| formula | symmetry | case | functional | remark | result | observed |
|---|---|---|---|---|---|---|
| rhombohedral LaAlO3 | R-3c | Ni substituting for Al, 25% Ni | r2SCAN | - | cell parameter a 5.387 Å; cell parameter along the c axis 13.14 Å; ⟨d⟩ from the doped site to its 6 NNs 1.944 Å; lattice volume change on a per-atom basis 0.979 % | - |
| Bi1 La1 O4 | P2_1/c, #14 | F_O (site 4 of 4), 1-in-16 replacement | r2SCAN | - | cell parameter a 8.000 Å; length of lattice vector b 5.747 Å; cell parameter along the c axis 8.019 Å; ⟨d⟩ from the doped site to its 2 NNs 2.327 Å; lattice volume change on a per-atom basis 1.920 % | - |
| Bi1 O1 S2 Sb1 | Cmme, #67 | - | r2SCAN+D3(BJ) | - | cell parameter a 5.495 Å; length of lattice vector b 5.520 Å; cell parameter along the c axis 13.63 Å | - |
| In3 Sn4 | I4/mmm, #139 | Ga_In (next to 8 In and 4 Sn), 1-in-15 replacement | PBEsol | - | cell parameter a 3.526 Å; cell parameter along the c axis 29.15 Å; ⟨d⟩ from the doped site to its 12 NNs 3.283 Å; lattice volume change on a per-atom basis -0.814 % | - |
| Ni8 Sc3 Sn1 | Cm, #8 | - | r2SCAN | - | cell parameter a 8.384 Å; length of lattice vector b 4.840 Å; cell parameter along the c axis 8.393 Å | - |
| Bi3Te2S | P-3m1 | - | r2SCAN+D3(BJ) | - | cell parameter a 4.322 Å; cell parameter along the c axis 23.85 Å | a = 4.316, c = 23.43 Å (sulphotsumoite) |
| Al1 Ga4 P3 Sb2 | Cm, #8 | Pb_Ga (site 2 of 4), 1-in-12 replacement | r2SCAN | - | cell parameter a 13.66 Å; length of lattice vector b 4.061 Å; cell parameter along the c axis 10.03 Å; ⟨d⟩ from the doped site to its 4 NNs 2.790 Å; lattice volume change on a per-atom basis 2.506 % | - |
| Ca1 Pd2 Sc2 | P4/mbm, #127 | - | r2SCAN | - | cell parameter a 7.884 Å; cell parameter along the c axis 3.408 Å; ρ 5.375 g/cm^3; average nearest-neighbour interatomic distance 2.866 Å; shortest interatomic distance 2.821 Å | - |
| α-tin | Fd-3m, #227 | - | r2SCAN | - | cell parameter a 6.565 Å; ρ 5.572 g/cm^3; average nearest-neighbour interatomic distance 2.843 Å; closest contact distance among atoms other than hydrogen 2.843 Å | a = 6.46 Å (α), density = 5.75 g/cm³ (gray tin) |
| rutile ruthenium oxide | - | Zr_Ru, x_Zr = 25% | r2SCAN | - | cell parameter a 4.622 Å; cell parameter along the c axis 3.100 Å; ⟨d⟩ from the doped site to its 6 NNs 2.084 Å; lattice volume change on a per-atom basis 6.212 % | - |
| Al1 Ge1 Mn4 | Pmc2_1, #26 | Sn_Al, 1-in-4 replacement | r2SCAN | doubtful: the cells may differ in a second way, such as a distortion that only some of them made, so their differences needn't come from the stated change | cell parameter a 4.235 Å; length of lattice vector b 8.128 Å; cell parameter along the c axis 5.124 Å; lattice volume change on a per-atom basis 5.511 % | - |
| Fe13 Ge3 | Pm-3m, #221 | Mo_Fe (site 1 of 4), 1-in-26 replacement | PBEsol | - | cell parameter a 5.641 Å; ⟨d⟩ from the doped site to its 8 NNs 2.478 Å; lattice volume change on a per-atom basis 0.796 % | - |
| YPt2Al3 | P-3m1 | - | r2SCAN | - | cell parameter a 5.377 Å; cell parameter along the c axis 4.178 Å | - |
| Ba4Ta2O9 | P63/m | - | r2SCAN | - | cell parameter a 6.099 Å; cell parameter along the c axis 16.52 Å | a = 6.189, c = 16.128 Å (diffraction) |
| Hf2 N5 Ti2 V1 | R-3m, #166 | - | r2SCAN | - | cell parameter a 3.072 Å; cell parameter along the c axis 37.36 Å | - |
| Co2 Ir1 Ti3 | P-3m1, #164 | Rh_Co (site 2 of 3), 1-in-12 replacement | PBEsol | - | cell parameter a 4.252 Å; cell parameter along the c axis 10.40 Å; ⟨d⟩ from the doped site to its 14 NNs 2.816 Å; lattice volume change on a per-atom basis 0.656 % | - |
| Al1 Ni1 S7 Y3 | P6_3, #173 | As_S (site 3 of 3), 1-in-14 replacement | r2SCAN | - | cell parameter a 9.574 Å; cell parameter along the c axis 6.205 Å; ⟨d⟩ from the doped site to its 5 NNs 2.722 Å; lattice volume change on a per-atom basis 0.792 % | - |
| Ge3 Si2 Sn2 | Cm, #8 | Ga_Sn (site 2 of 4), 1-in-12 replacement | r2SCAN | - | cell parameter a 7.159 Å; length of lattice vector b 4.132 Å; cell parameter along the c axis 23.77 Å; ⟨d⟩ from the doped site to its 4 NNs 2.430 Å; lattice volume change on a per-atom basis -1.256 % | - |
| Cu5 Mg1 Sc6 | Cmmm, #65 | - | r2SCAN | - | cell parameter a 4.641 Å; length of lattice vector b 13.97 Å; cell parameter along the c axis 6.594 Å | - |
| Ag1 In1 Ti1 Zn1 | P4mm, #99 | Cd_In, 1-in-8 replacement | r2SCAN | - | cell parameter a 2.990 Å; cell parameter along the c axis 7.732 Å; ⟨d⟩ from the doped site to its 12 NNs 2.994 Å; lattice volume change on a per-atom basis -0.264 % | - |
| SrHOBr | P63mc | N substituting for O, 1 in 8 | r2SCAN | - | cell parameter a 4.207 Å; cell parameter along the c axis 10.59 Å; mean nearest-neighbor distance d_NN of the dopant site 1.027 Å; lattice volume change on a per-atom basis 0.632 % | - |
| MoSi2-type Ti2Pd | I4/mmm, #139 | La_Ti, x_La = 25% | r2SCAN | - | cell parameter a 3.154 Å; cell parameter along the c axis 11.51 Å; ⟨d⟩ from the doped site to its 14 NNs 3.194 Å; lattice volume change on a per-atom basis 19.77 % | - |
| Ni2In3 | P-3m1 | - | r2SCAN | doubtful: the k-mesh, or the interpolation on it, may be too coarse | cell parameter a 4.388 Å; cell parameter along the c axis 5.280 Å | a = 4.387, c = 5.295 Å (diffraction) |
| magnesium heptaboride | Imma, #74 | - | r2SCAN | - | cell parameter a 5.957 Å; length of lattice vector b 10.44 Å; cell parameter along the c axis 8.100 Å | a = 5.977, b = 10.478, c = 8.124 Å (293 K, diffraction, on the paper's own axes) |
| Ge3 Pt4 Si1 Ti4 | R3m, #160 | vanadium on the titanium site (site 1 of 4), 1-in-12 replacement | r2SCAN | - | cell parameter a 4.186 Å; cell parameter along the c axis 41.07 Å; ⟨d⟩ from the doped site to its 4 NNs 2.553 Å; lattice volume change on a per-atom basis -0.167 % | - |
| Ca2Ga2O5 | Ima2 | Cu substituting for Ga (6-fold site), 1 in 8 | HSE06 | - | cell parameter a 14.83 Å; length of lattice vector b 5.534 Å; cell parameter along the c axis 5.305 Å; ⟨d⟩ from the doped site to its 6 NNs 2.049 Å; lattice volume change on a per-atom basis -0.093 % | - |
| TaW6 | I4/mmm | - | r2SCAN | - | cell parameter a 3.182 Å; cell parameter along the c axis 22.34 Å; ρ 18.85 g/cm^3; average nearest-neighbour interatomic distance 2.742 Å; shortest interatomic distance 2.733 Å | - |
| As1 I6 K1 Na2 | R3, #146 | - | r2SCAN | - | cell parameter a 7.969 Å; cell parameter along the c axis 21.80 Å | - |
| Ga4 In4 P5 Sb2 Si1 | P3m1, #156 | pair in the far arrangement | r2SCAN | - | cell parameter a 8.136 Å; cell parameter along the c axis 13.97 Å; minimum Si–Si separation 5.588 Å | - |
| In1 N3 Sc1 Y1 | C2, #5 | Pb_In (site 1 of 2), 1-in-6 replacement | r2SCAN | - | cell parameter a 5.768 Å; length of lattice vector b 10.03 Å; cell parameter along the c axis 5.756 Å; ⟨d⟩ from the doped site to its 6 NNs 2.482 Å; lattice volume change on a per-atom basis 1.504 % | - |
| Li1 O6 Sc1 Ti2 | R3, #146 | Hf_Ti (6-fold site), 1-in-8 replacement | HSE06 | - | cell parameter a 5.150 Å; cell parameter along the c axis 13.81 Å; ⟨d⟩ from the doped site to its 6 NNs 2.074 Å; lattice volume change on a per-atom basis 2.063 % | - |
| KGaSe2 | C2/c | S substituting for Se, 1 in 16 | HSE06 | - | cell parameter a 8.579 Å; length of lattice vector b 10.81 Å; cell parameter along the c axis 6.296 Å; ⟨d⟩ from the doped site to its 2 NNs 2.300 Å; lattice volume change on a per-atom basis -0.575 % | - |